Simulation summary

With PBEsol, we obtain for Al<sub>5</sub>InAs<sub>5</sub>Sb (space group Cm) a mean atomic volume of 24.7 Å^3/atom.
Calculations on RuV<sub>2</sub> (space group I4/mmm) with r²SCAN+SOC yield a near-Fermi-level density of states (DOS, window half-width ≈ 0.2 eV) of 0.700 states/eV per atom.
With OFR2, we obtain for Co<sub>3</sub>Ru<sub>4</sub>Mo (space group Cmm2) a near-Fermi-level density of states (DOS, window half-width ≈ 0.2 eV) of 1.018 states/eV per atom, an electron spin polarization in an energy window around E<sub>F</sub> of -3.03 % and a maximum site-projected spin moment of 0.939 μ_B.
With r2SCAN, we obtain for PdRhLaSbAs (space group P4/nmm) (-4.5% biaxial strain parallel to (001)) an out-of-plane strain ε<sub>⊥</sub> for the (001) orientation of 5.483 %.
Calculations on C<sub>24</sub>H<sub>16</sub>F<sub>4</sub>I<sub>2</sub>N<sub>2</sub> (space group P-1) (ε_[010] = +2.4%, uniaxial) with r²SCAN+D3(BJ) yield a computed band gap of 3.37 eV.
Calculations on PbZn<sub>5</sub>Sc<sub>2</sub> (space group Amm2) with PBEsol yield a formation energy from the elements of -0.25 eV/atom.
Measurements on unstrained Cu2La2O5 (Pbam) find a volume of 12.44 Å³/atom (10 K, diffraction). Calculations on Cu<sub>2</sub>La<sub>2</sub>O<sub>5</sub> (space group Pbam) (+0.8% biaxial strain parallel to (100)) with PET-MAD-S 1.6 (machine-learned potential) yield a mean atomic volume of 12.3 Å^3/atom.
When Xe (Fm-3m) at ambient pressure is measured, the band gap is 9.33 eV (limit of the j=3/2 exciton series). Calculations on Xe (space group Im-3m) (under an applied pressure of 3 GPa) with DSH yield a computed lowest direct bandgap of 9.469 eV.
With evGW@r²SCAN, we obtain for AgKO<sub>2</sub> (space group Pmmm) a computed lowest direct bandgap of 3.938 eV.
Calculations on GaCr<sub>2</sub>N (space group R3m) (antiferromagnetic order between adjacent (11-20) planes) with HSE06 yield a computed band gap of 0.00 eV.
With LDA, we obtain for C<sub>3</sub>H<sub>12</sub>GaN (space group R3m) a computed lowest direct bandgap of 5.439 eV.
Calculations on Cs2TlCl5 (space group I4mm) (+1.5% uniaxial strain along [110], other dimensions held) with r²SCAN0 yield a computed band gap of 4.51 eV.